Calculated properties

formula & space group & system & method & remark & result & experiment \\
\hline
monoclinic Co$_2$Ni$_3$ & C2/m & - & DFT (PBEsol) & - & energy of formation 0.00 eV per atom & - \\
BeCdSiO4 & I-4 & on the lattice of BeCdGeO4 & HSE06 hybrid DFT & - & mean distance to the nearest neighbour 1.739 Å; mean distance from the Si site to its 4 nearest neighbours 1.647 Å & - \\
Li8Sn & I4/mmm & - & DFT (PBEsol) & - & density of states within about 0.2 eV of the Fermi level 0.374 states/eV per atom; elastic constant C11 40.89 GPa; elastic constant C12 1.77 GPa; elastic constant C13 9.45 GPa; elastic constant C33 48.05 GPa; elastic constant C44 12.62 GPa & - \\
rhombohedral CaP$_2$GeO$_6$ & R-3 & - & DFT (PBEsol) & doubtful: the cell's symmetry or starting geometry may have kept it from a lower structure & volume 13.4 Å³ per atom & - \\
orthorhombic Ca$_2$PtO$_4$ & Cmmm & 12 GPa & r2SCAN meta-GGA & - & volume 13.2 Å³ per atom & - \\
monoclinic C$_{14}$H$_{20}$CuF$_{12}$N$_2$O$_2$ & P2/c & - & DFT-LDA & - & largest spin moment on one atom 0.504 μB & - \\
orthorhombic BaCaSnO$_4$ & Cmc2$_1$ & - & r2SCAN meta-GGA & doubtful & hole mass (harmonic mean over directions) 1.843 m_e & - \\
cubic perovskite BaMoO$_3$ & - & - & WC & doubtful: it includes the strain energy of another functional's geometry & energy of formation -2.51 eV per atom & formation enthalpy = -1234 kJ/mol \\
Rb2AlF6 & P-3m1 & at 15 GPa & DFT-LDA & - & volume 11.4 Å³ per atom & - \\
spinel trinickel tetraselenide & - & +0.5% equibiaxial strain in (001) & HSE06 hybrid DFT & - & density of states within about 0.4 eV of the Fermi level 0.428 states/eV per atom; energy relative to the unstrained cell 0.399 meV/atom; mean in-plane stress, positive in tension 0.766 GPa & - \\
rhombohedral Rh$_2$Cu$_3$ & R-3m & - & DFT (PBEsol) & - & volume 12.4 Å³ per atom & - \\
hexagonal molybdenum phosphide (MoP) & P6$_3$/mmc & -1% equibiaxial strain in (0001) & DFT-LDA & - & volume 13.7 Å³ per atom & unstrained MoP (P-6m2): volume = 14.35 Å³/atom (diffraction) \\